Computed values

crystal & space group & experiment & functional & result \\
\hline
Rb$_3$Nb$_2$AsSe$_{11}$ & Cc, No. 9 & - & r²SCAN & unit cell dimension a 15.257 angstrom; unit-cell edge length b 13.575 angstrom; cell parameter along the c axis 10.154 angstrom; β 99.24 ° \\
GdRh2 & Fd-3m & a = 7.514 Å (C15 Cu2Mg type) & optB86b-vdW & unit cell dimension a 7.511 angstrom \\
pyrophanite (MnTiO3) & R-3 & a = 5.155, c = 14.18 Å (pyrophanite, ilmenite type, 298 K, X-ray diffraction) & RPBE & unit cell dimension a 5.188 angstrom; cell parameter along the c axis 14.521 angstrom \\
O'3-NaNiO2 & C2/m & a = 5.321, b = 2.844, c = 5.582 Å (powder diffraction, on the paper's own axes) & vdW-DF-cx & unit cell dimension a 5.389 angstrom; unit-cell edge length b 2.837 angstrom; cell parameter along the c axis 5.552 angstrom; β 110.86 ° \\